HSE06 hybrid DFT predicts that Cd₈S₆SeTe (space group R3m, No. 160) (+2% uniaxial strain along [0001], other dimensions held) has a theoretical band gap of 0.45 eV.
DFT (PBEsol) gives Sr₆S₅Se (space group C2/m, No. 12) a theoretical band gap of 2.23 eV.
HSE06 hybrid DFT predicts that LiMgSb (lithium magnesium antimonide) (space group P6₃mc, No. 186) has a theoretical band gap of 1.61 eV.
vdW-DF3-opt1 predicts that intermetallic HfCuGa₅ (space group P4/mmm, No. 123) has a theoretical band gap of 0.00 eV.
Measurements on unstrained SnSe0.8Te0.2 (alloy, Pnma) find an optical gap of 0.6 eV (298 K, Te content approximately 20%, near solubility limit). DFT (PBEsol) predicts that ordered SnSe₀.₈Te₀.₂ (space group I4/mmm, No. 139) (on the lattice of Pb5Se4Te) has a theoretical band gap of 0.00 eV.
DFT (PBEsol) predicts that intermetallic Ag₅Cu₃ (space group P4/mmm, No. 123) has a theoretical band gap of 0.00 eV.
Experimentally, Al0.75Ga0.25N (alloy, wurtzite, P63mc) has a band gap of 5.25 eV (film, 300 K, deep-UV photoluminescence). HSE06 hybrid DFT gives GaAl3N4 (space group R-3m) a theoretical band gap of 4.55 eV.
HSE06 hybrid DFT gives CsZnTlF₄ (cesium zinc thallium fluoride) (space group I4mm, No. 107) a theoretical band gap of 5.45 eV.
r2SCAN+D4 gives Ba₂LiO₂Br (space group R3̄m, No. 166) (on the lattice of Sr2LiO2Br) a theoretical band gap of 3.62 eV.
r2SCAN+D3(BJ)-ATM predicts that Ba2RuAlO6 (space group Fm-3m) (+3% shear strain between [110] and [001]) (remark: not the ground state) has a theoretical band gap of 0.61 eV.
HSE06 hybrid DFT gives Mg2ZnN2 (space group I4/mmm) (+2% uniaxial strain along [100], other dimensions held) a theoretical band gap of 1.25 eV.
DFT (PBEsol) gives LuGaAl₂S₆ (lutetium gallium aluminum sulfide) (space group R3m, No. 160) a theoretical band gap of 1.25 eV.
DFT-LDA predicts that intermetallic MnFeAl₄ (space group P4/mmm, No. 123) has a theoretical band gap of 0.00 eV.
HSE12s predicts that KGaGeBrCl₅ (space group P1, No. 1) has a theoretical band gap of 3.79 eV.
HISS predicts that Pb₆S₃Se₂Te (space group P3m1, No. 156) has a theoretical band gap of 1.56 eV.
HSE06 hybrid DFT gives Cs₂SrCd₂S₄ (cesium strontium cadmium sulfide) (space group C2/m, No. 12) a theoretical band gap of 2.93 eV.